Simulation summary

With DFT (PBE), we obtain for β-LiGaO2 a lattice parameter a of 5.465 Å, a unit cell dimension b of 6.440 Å and a unit cell dimension c of 5.088 Å. Experiment gives it a = 5.406, b = 6.38, c = 5.013 Å (beta, orthorhombic, Pna2_1 setting, X-ray powder diffraction, on the paper's own axes).
Calculations on antigorite (Mg48Si34O85(OH)62) with DFT (PBEsol) (remark: it relaxed far from the starting structure) yield a formation enthalpy of -2.33 eV atom⁻¹. In the lab, it shows a formation enthalpy of -70905 kJ/mol (antigorite, 298 K, natural sample B, slight iron content, drop solution calorimetry).
With hybrid DFT (HSE06), we obtain for HgCl2 in Pnma a formation enthalpy of -0.74 eV atom⁻¹. In experiments on it, the formation enthalpy is -224.3 kJ/mol (orthorhombic).
With rev-vdW-DF2, we obtain for orthorhombic GeS a cell volume per atom of 20.9 Å³ per atom. Measurements on it find a volume of 20.48 Å³/atom (diffraction).
With PBE+D3, we obtain for NiSO4 in Cmcm (remark: D3 may have made this false) a cell volume per atom of 10.8 Å³ per atom. In experiments on NiSO4 (Cmcm), the volume is 10.68 Å³/atom (diffraction).
Calculations on Ti5Si3 in P63/mcm with vdW-DF3-opt2 yield a magnetic moment per atom of 0.00 μ_B/atom.
With QSGW with the vertex, we obtain for claudetite (As2O3) in P21/c (structure relaxed with r2SCAN+rVV10) a calculated minimum vertical gap between the valence and conduction bands of 6.82 eV. In the lab, it shows a band gap of 4.0 eV (monoclinic).
Calculations on double perovskite Ba2EuSbO6 with PBE0 (remark: in its own antiferromagnetic order) yield a magnetic moment per atom of 0.00 μ_B/atom.
With DFT (r2SCAN), we obtain for LuAg2 in I4/mmm a lattice parameter a of 3.631 Å and a unit cell dimension c of 9.147 Å. Experimentally, LuAg2 (I4/mmm) has a = 3.628, c = 9.113 Å (MoSi2 type).
With PBE+D3, we obtain for spinel ZnGa2O4 a cell volume per atom of 10.6 Å³ per atom.
Calculations on Ga4SnSe7 in Pc with r²SCAN, corrected for spin-orbit coupling yield a calculated bandgap of 2.05 eV. In experiments on it, the band gap is 2.55 eV (monoclinic, single crystal).
With AM05, we obtain for rutile-type MnF2 (remark: in its own antiferromagnetic order) a magnetic moment per atom of 0.00 μ_B/atom.
Calculations on MnP-type NiSi with MACE-MPA-0 (a learned potential that was trained on PBE), at its own relaxed structure and not DFT's yield a formation enthalpy of -0.51 eV atom⁻¹. In experiments on it, the formation enthalpy is -20.6 kcal/mol (298 K).
Calculations on antimonselite (Sb2Se3) with RPBE (remark: it relaxed far from the starting structure) yield a formation enthalpy of -0.24 eV atom⁻¹. In the lab, Sb2Se3 (Pnma) shows a formation enthalpy of -127 kJ/mol, or -0.263 eV/atom (orthorhombic).
With AM05, we obtain for SbSBr in Pnma (remark: it relaxed far from the starting structure) a cell volume per atom of 29.8 Å³ per atom. In the lab, it shows a volume of 26.18 Å³/atom (diffraction).
With PBE+D3, we obtain for olivine LiFePO4 (remark: D3 may have made this false) a local spin moment on Fe of 3.29 Bohr magnetons. When it is measured, the ordered moment is 4.09 μB (for Fe).
Calculations on hexagonal InN with AM05 yield a formation enthalpy of 0.07 eV atom⁻¹. When it is measured, the formation enthalpy is -21 kJ/mol, or -0.109 eV/atom (wurtzite, 298 K).
Calculations on ErVO4 in I41/amd with LAK yield a lattice parameter a of 7.094 Å and a unit cell dimension c of 6.295 Å. Experiment gives it a = 7.103, c = 6.305 Å (zircon).
Calculations on scheelite-type BaWO4 in I41/a with DFT (PBE) yield a highest vibrational frequency at Γ including longitudinal-transverse optical splitting of 904 cm-1.
With vdW-DF3-opt2, we obtain for RbCuZrSe3 in Cmcm a formation enthalpy of -1.16 eV atom⁻¹.
With CAM-B3LYP, we obtain for AgAsSe2 in R-3m (based on the r2SCAN crystal structure) a calculated minimum vertical gap between the valence and conduction bands of 3.36 eV. In the lab, AgAsSe2 (rocksalt (B1), Fm-3m) shows a band gap of 0.9 eV.
With PBE0, we obtain for LiSn2As2 in R-3m a formation enthalpy of -0.25 eV atom⁻¹.
With DFT (r2SCAN), we obtain for Hf2SnC MAX phase a formation enthalpy of -0.84 eV atom⁻¹.
Calculations on B2 CsI with RPBE yield an electronic dielectric constant of 2.88. Experimentally, CsI (Pm-3m) has an electronic permittivity of 3 (table mostly at 300 K).
Calculations on Hg3AsS4Cl in P63mc with HSEsol yield a cell volume per atom of 24.1 Å³ per atom.
With r²SCAN0, we obtain for TbFeO3 in Pnma a formation enthalpy of -3.05 eV atom⁻¹. Measurements on it find a formation enthalpy of -1384 kJ/mol, or -2.869 eV/atom (compiled experimental thermochemistry).
Calculations on Ba5(BO3)3F in Pnma with hybrid DFT (HSE06) yield a cell volume per atom of 16.3 Å³ per atom. In experiments on it, the volume is 16.12 Å³/atom (293 K, diffraction).
With vdW-DF3-opt2, we obtain for cubic ZrO2 in Fm-3m a lattice parameter a of 5.089 Å. When it is measured, a = 5.08 Å (fluorite).
Calculations on diopside (CaMgSi2O6) in C2/c with HSEsol yield a B0 of 116 GPa. As measured, CaMgSi2O6 (C2/c) has a bulk modulus of 104.1 GPa (monoclinic clinopyroxene, single crystal, 300 K, single-crystal XRD in diamond anvil cell).
With optB86b-vdW, we obtain for filled skutterudite LaRu4P12 a formation enthalpy of -0.72 eV atom⁻¹.
With BEEF-vdW, we obtain for YAG (Y3Al5O12) in Ia-3d a vL of 8.33 km s⁻¹, a vT of 4.86 km s⁻¹ and a Debye temperature θD of 717 K. In experiments on it, the longitudinal speed of sound is 8.6 km/s (garnet, single crystal), the transverse speed of sound is 4.95 km/s (Voigt-Reuss-Hill average of measured elastic constants) and the Debye temperature is 754 K (cubic, single crystal).
Calculations on LuMnO3 in P63cm with DFT (PBEsol) yield a calculated bandgap of 0.55 eV. Experimentally, LuMnO3 (P63cm) has a band gap of 1.1 eV (single crystal, onset of optical conductivity).